rVV10 gives La2GaAl in R3m (remark: without LO-TO splitting) a highest Γ-point phonon frequency of 253 cm⁻¹. LDA+U gives monoclinic PbP2O6 in C2/m a V/N of 14.1 Å³/atom. Experiment gives PbP2O6 (P21/c) a volume of 13.91 Å³/atom (diffraction). vdW-DF-cx predicts that trigonal SrMg2F6 in P-31m has a min. optical phonon freq. at Γ (imag. as negative) of 91.10 cm⁻¹. PBEsol gives MgCdS2 in Pm a V/N of 25.2 Å³/atom. rev-vdW-DF2 gives tetragonal ordered Hf1.5Ti0.5Rh in P4/mmm a V/N of 17.7 Å³/atom. LAK gives Hf6Se5S in P-62m (remark: doubtful: it includes the strain energy of another functional's geometry) an enthalpy of mixing ΔH_mix from the P63/mmc end members HfSe and HfS of 9.61 meV/atom. TM predicts that orthorhombic CdPtSn2O6 in Cmmm has a density of states N(E) averaged over approximately EF ± 0.2 eV of 0.076 states/eV per atom. PET-MAD-S 1.6 (machine-learned potential) predicts that skutterudite iridium triantimonide ((111)-plane biaxial strain: -1.6%) has a lattice thermal conductivity at 300 K, averaged over x, y and z of 14.27 W/m-K, a phonon thermal conductivity κph in the plane normal to c at 300 K of 14.24 W/m-K, a c-axis lattice thermal conductivity at 300 K of 14.32 W/m-K and an isotropic average of the lattice thermal conductivity tensor at 300 K in the absence of isotopic disorder of 14.38 W/m-K. Measurements on unstrained IrSb3 (skutterudite, Im-3) find a thermal conductivity of 16 W/(m K) (approximate value), a thermal conductivity of 9 W/(m K) (300 K) and a thermal conductivity of 17.7 W/(m K) (polycrystal, 298 K, hot-pressed).